First-principles data

formula	space group	system	functional	result	experiment
BaSr2CaSn2Ti2O12	No. 160	-	TASK	computed minimum direct band gap 3.452 eV	-
ZnAl2Se4	R-3m	+2% biaxial strain in the (0001) plane	vdW-DF-C09	computed minimum direct band gap 1.121 eV	unstrained ZnAl2Se4 (I-4): band gap = 3.68 eV (single crystal, 10 K, direct, from A exciton series limit, E||c, excitonic reflection spectra)
CoTeCl	No. 12	-	LDA+U	computed minimum direct band gap 1.000 eV	-
In2Al3As4Bi	No. 119	-	vdW-DF-cx	computed minimum direct band gap 0.276 eV	-
ordered SrSe0.25Te0.75	No. 65	-2.4% [100] uniaxial strain	DSH	computed minimum direct band gap 2.872 eV	-
GeS2 (germanium disulfide)	No. 137	P = 3 GPa	r2SCAN50	computed minimum direct band gap 5.245 eV	-
C2H8FN4O4P	No. 9	P = 3 GPa	DSH	computed minimum direct band gap 9.057 eV	-
zircon scandium vanadate	-	+3% biaxial strain parallel to (110)	DFT-HSE06	computed minimum direct band gap 4.110 eV; strain energy E_s 13.95 meV atom⁻¹; mean in-plane stress σ_∥ (positive = tensile) 6.286 GPa	unstrained ScVO4 (I41/amd): optical gap = 3.49 eV (77 K, lowest band of the luminescence excitation spectrum)
C4O6	No. 14	-	CAM-B3LYP	computed minimum direct band gap 8.094 eV	-
CsHg2AlTe4	No. 23	-	DFT-r2SCAN	computed minimum direct band gap 1.639 eV	-
Ag3SO4F	No. 215	-1.2% biaxial strain parallel to (001)	TPSS	computed minimum direct band gap 1.980 eV	-
YAuOS	No. 67	-1% biaxial strain parallel to (001)	B3LYP	computed minimum direct band gap 1.632 eV	-